DFT results

SrCaTe4 in P4/nbm, +1.6% uniaxial strain along [110], other dimensions held by HSEsol → calculated minimum direct band gap 1.685 eV
Cd2 K2 S1 Se1 Te1 in Cm by vdW-DF2 → calculated minimum direct band gap 1.251 eV
Zr<sub>6</sub>InSi in P-6m2 by mTASK (remark: doubtful: the run may have ended in a false, metastable or unconverged electronic or spin state) → DOS near E<sub>F</sub> (about ±0.2 eV) 0.503 states/eV per atom
TaCoNi<sub>2</sub>Si<sub>5</sub> in Imm2 by SOGGA11 → formation energy from the elements -0.34 eV per atom
PbCuF4 in C2/m by LDA+U → net spin moment 0.17 μB per atom
Ti<sub>2</sub>CrIr<sub>2</sub>CuGa<sub>2</sub> in Fmm2 by GGA-PBEsol → DOS near E<sub>F</sub> (about ±0.4 eV) 0.621 states/eV per atom, spin polarisation near the Fermi level -34.34 %, maximum spin magnetic moment on a single atom 0.881 μB, E − E(P-4m2 order, 100% unlike pairs) 71.18 meV per atom
Ti<sub>2</sub>VAu in Ama2 by PET-OMat-S (machine-learned potential) → bulk modulus 142 GPa
C<sub>8</sub>H<sub>6</sub>S<sub>2</sub> in P2<sub>1</sub>/c by HSE06+D3 → a-axis lattice constant 8.541 Å, cell length b 5.817 Å, cell length c 8.203 Å, crystal density 1.440 g/cm3, average distance from each atom to its closest neighbor 1.195 Å, β angle of the conventional unit cell 109.8 degrees; vs experimental value: a = 7.734, b = 5.729, c = 8.933 Å (single crystal, 133 K, single-crystal X-ray diffraction, on the paper's own axes)
In2AlPAs2 in P3m1, at 6 GPa by HSE → V/N 23.7 Å^3/atom
TaWMo<sub>2</sub>Se<sub>8</sub> in P-6m2, -1.5% isotropic strain within the (0001) plane by GFN1-xTB (tight binding) (remark: doubtful: it relaxed to a cell whose proportions differ from the given one's by over 8%) → DOS near E<sub>F</sub> (about ±0.4 eV) 0.391 states/eV per atom, strain-induced change in total energy 4.769 meV per atom, half-trace of the in-plane stress tensor (compression negative) -2.685 GPa
Nb3B4 in Immm, +1% biaxial strain in the (100) plane by GGA-PBEsol → DOS near E<sub>F</sub> (about ±0.2 eV) 0.295 states/eV per atom, strain-induced change in total energy 3.830 meV per atom, half-trace of the in-plane stress tensor (compression negative) 5.995 GPa
Mg2ZrTiO6 in R3, -1.2% biaxial strain in the (11-20) plane by r²SCAN → V/N 10.7 Å^3/atom